Simulation summary

cubic Rb2Se, +0.8% isotropic strain within the (110) plane | PBE | computed smallest direct gap 2.030 eV
face-centered cubic Pt | revTPSS | bulk modulus 291 GPa [lab value: bulk modulus 278 GPa]
NaCaLaI6 (No. 149) | AM05 | computed band gap 2.88 eV
SrPbTi2O6 (No. 107) | PW91 (remark: doubtful: it includes the strain energy of another functional's geometry) | energy of formation -2.76 eV per atom
SrInGe (No. 62), uniaxial [100] strain of +2% | PBE | density of states within about 0.4 eV of the Fermi level 0.360 states/eV per atom | energy relative to the unstrained cell 2.186 meV/atom | uniaxial stress, positive in tension 1.169 GPa
W (No. 229) | PBE | density of states within about 0.2 eV of the Fermi level 0.459 states/eV per atom | mean Fermi velocity 8.018 10⁵ m/s | Drude plasma energy (mean over directions) 7.448 eV | resistivity times mean free path, ρλ (mean over directions) 8.515 10⁻¹⁶ Ω m² [lab value: plasma energy 7 eV (infrared surface-wave interferometry); W (Im-3m): product of resistivity and mean free path 10.1 10⁻¹⁶ Ω m² (film, by Fuchs' model, Fuchs-Sondheimer fit of resistivity against thickness)]
AuCu3Sn4 (No. 10) | PBE | shortest distance from Sn to its first shell of neighbours 2.687 Å | longest distance from Sn to its first shell of neighbours 2.863 Å
GeSi5 (No. 51) | Tersoff (force field) | volume 20.4 Å³ per atom
Ge9Si7 (No. 6), +2.4% isotropic strain within the (100) plane | PBEsol | mean in-plane stress, positive in tension 3.895 GPa
MoReS2Te2 (No. 31) | rev-vdW-DF2 | volume 21.5 Å³ per atom
Zr2VW3 (No. 65), with the lattice vectors of Ta2VW3 | PBEsol | mean distance to the nearest neighbour 2.642 Å | mean distance from the Zr site to its 8 nearest neighbours 2.788 Å
Cd3SSeTe (No. 8), Cm atomic arrangement with 57% mixed pairs | PBE (remark: doubtful: it includes the strain energy of another functional's geometry) | energy relative to the Cm order with 71% unlike pairs 1.575 meV/atom
InAlGa2O6 (Cm) | PBEsol | volume 11.1 Å³ per atom
Cd5S4Se (No. 8) | PBEsol | energy of formation -0.61 eV per atom
rhombohedral perovskite HgTiO3 (No. 167), uniaxial [1-100] strain of -1% | PBEsol | volume 11.3 Å³ per atom
PtNiCo2 (No. 99) | PBE | net moment 1.17 μB per atom
GaAlBN3 (P3m1), at 12 GPa | r2SCAN | mean electron mass 0.40 electron masses
Mg3Co5O8 (No. 156) | PBEsol (remark: not the ground state) | energy of formation -1.39 eV per atom
VCl (No. 225) | SCAN (remark: not the ground state) | density of states within about 0.2 eV of the Fermi level 0.802 states/eV per atom | mean Fermi velocity 4.645 10⁵ m/s | spin polarisation near the Fermi level 63.40 % | largest spin moment on one atom 2.937 μB
TaVC2 (P4/mmm) | PBEsol | mean distance to the nearest neighbour 2.148 Å | lattice constant a 3.050 Å | lattice constant c 4.296 Å | mean distance from the V site to its 6 nearest neighbours 2.154 Å
YNbO4 (No. 115) | r2SCAN | hole mass (harmonic mean over directions) 1.370 m_e
MgSc4CdAl2 (No. 166), -2% isotropic strain within the (10-10) plane | LDA | strain normal to the (10-10) plane 1.293 %
Ga4PAs3 (No. 115), with the lattice vectors of Al4PAs3 | AM05 | computed band gap 0.67 eV [lab value: Ga4PAs3 (alloy, F-43m): band gap 1.72 eV (film, photoluminescence)]
CdMg3Te4 (No. 8) | PBEsol | volume 33.6 Å³ per atom